DFT results

crystal	symmetry	case	functional	result	lab value
Al1 As2 B1 Ga1 P1	P1, no. 1	P1 atomic arrangement with 56% mixed pairs	PET-OMat-S+D3(BJ) (machine-learned potential)	polycrystalline shear modulus in the Voigt-Reuss-Hill approximation 51.57 GPa; Young's modulus E in the Hill approximation 130.2 GPa; highest zone-center phonon frequency of the computed cell 622.3 cm-1; energy relative to the C2 ordering -0.646 meV per atom; Poisson's ratio ν_H in the Hill approximation 0.262; Vickers hardness predicted by an empirical model 7.787 GPa	-
Fe4 Mo1 V5	P4/mmm, no. 123	-	PET-OMat-S (machine-learned potential)	polycrystalline shear modulus in the Voigt-Reuss-Hill approximation 68.08 GPa; Young's modulus E in the Hill approximation 183.2 GPa; C11 280.8 GPa; C12 167.9 GPa; C13 143.8 GPa; C33 310.7 GPa	-
Ni5In2Pb	I4/mmm	-	PET-OMat-S (machine-learned potential)	polycrystalline shear modulus in the Voigt-Reuss-Hill approximation 31.15 GPa; Young's modulus E in the Hill approximation 86.31 GPa; C11 134.0 GPa; C12 122.9 GPa; C13 116.5 GPa; C33 152.2 GPa	-
Ba1 In4 O7	Pmmn, no. 59	-	SevenNet-l3i5 (machine-learned potential)	polycrystalline shear modulus in the Voigt-Reuss-Hill approximation 21.40 GPa; Young's modulus E in the Hill approximation 58.53 GPa; Poisson's ratio ν_H in the Hill approximation 0.367; longitudinal acoustic velocity (polycrystalline average) 4.184 km s⁻¹; isotropic aggregate V_S 1.916 km s⁻¹; Debye temperature (elastic) 250.9 K	-
Al2 Co1 Ir2 Mn1 Zr2	P-4m2, no. 115	-	MACE-MPA-0 (machine-learned potential)	polycrystalline shear modulus in the Voigt-Reuss-Hill approximation 66.12 GPa; Young's modulus E in the Hill approximation 175.7 GPa; C11 279.5 GPa; C12 86.51 GPa; C13 148.4 GPa; C33 209.4 GPa	-
FeRu2Co2Pt4	Cm	-	PET-OMat-S (machine-learned potential)	polycrystalline shear modulus in the Voigt-Reuss-Hill approximation 101.7 GPa; Young's modulus E in the Hill approximation 220.0 GPa; Poisson's ratio ν_H in the Hill approximation 0.082; longitudinal acoustic velocity (polycrystalline average) 3.804 km s⁻¹; isotropic aggregate V_S 2.567 km s⁻¹; Debye temperature (elastic) 347.6 K	-
wurtzite AlSb	P63mc, no. 186	-	WC	polycrystalline shear modulus in the Voigt-Reuss-Hill approximation 28.34 GPa; Young's modulus E in the Hill approximation 72.36 GPa; E − E(Pa-3) -80.68 meV per atom; Poisson's ratio ν_H in the Hill approximation 0.277; Vickers hardness predicted by an empirical model 4.280 GPa	AlSb (F-43m): Young's modulus 83 GPa (polycrystal, 298 K), Poisson's ratio 0.268 (isotropic average of measured elastic constants), Knoop hardness 4 GPa; AlSb (zincblende, F-43m): shear modulus 31.1 GPa (isotropic polycrystal average)
Cd1 Hg1 S4 Zn2	Ama2, no. 40	-	PET-OMAD-S (machine-learned potential)	polycrystalline shear modulus in the Voigt-Reuss-Hill approximation 23.74 GPa; Young's modulus E in the Hill approximation 63.64 GPa; highest zone-center phonon frequency of the computed cell 326.0 cm-1; energy relative to the I-4 ordering 13.02 meV per atom; Poisson's ratio ν_H in the Hill approximation 0.341; longitudinal acoustic velocity (polycrystalline average) 4.259 km s⁻¹	-
Cd2 Mg3 O8 Zn3	Cm, no. 8	-	SevenNet-0 (machine-learned potential)	polycrystalline shear modulus in the Voigt-Reuss-Hill approximation 31.72 GPa; Young's modulus E in the Hill approximation 86.89 GPa; Poisson's ratio ν_H in the Hill approximation 0.369; longitudinal acoustic velocity (polycrystalline average) 5.647 km s⁻¹; isotropic aggregate V_S 2.569 km s⁻¹; Debye temperature (elastic) 362.8 K	-
Al6 Ir1 Ni4 Pt1	I4mm, no. 107	-	PET-OMat-S (machine-learned potential)	polycrystalline shear modulus in the Voigt-Reuss-Hill approximation 52.61 GPa; Young's modulus E in the Hill approximation 143.2 GPa; C11 281.2 GPa; C12 68.65 GPa; C13 162.6 GPa; C33 195.4 GPa	-
B1 Br3	P63/m, no. 176	under 8 GPa	PET-OMat-S+D3(BJ) (machine-learned potential)	polycrystalline shear modulus in the Voigt-Reuss-Hill approximation 19.61 GPa; Young's modulus E in the Hill approximation 51.75 GPa; C11 96.34 GPa; C12 29.57 GPa; C13 26.76 GPa; C33 74.94 GPa	-
3R-AgGaO2	-	-	PBEsol	polycrystalline shear modulus in the Voigt-Reuss-Hill approximation 49.23 GPa; Young's modulus E in the Hill approximation 133.6 GPa; C11 244.3 GPa; C12 89.94 GPa; C13 84.01 GPa	-